First-principles data

r²SCAN+rVV10 predicts that Cl3Gd2 (space group C2/m) has a volume of 26.6 Å³/atom. Measurements on it find a volume of 26.74 Å³/atom (diffraction).
r²SCAN+U predicts that double perovskite FeMoO6Sr2 (space group I4/m) has a volume of 12.4 Å³/atom. In experiments on FeMoO6Sr2 (I4/mmm), the volume is 12.28 Å³/atom (diffraction).
r²SCAN+rVV10 predicts that ordered GeTe0.8Se0.2 (space group C2/m) has a volume of 25.2 Å³/atom.
r²SCAN+rVV10 predicts that ISbSe (space group Pnma) has a volume of 32.0 Å³/atom. Measurements on it find a volume of 31.15 Å³/atom (diffraction).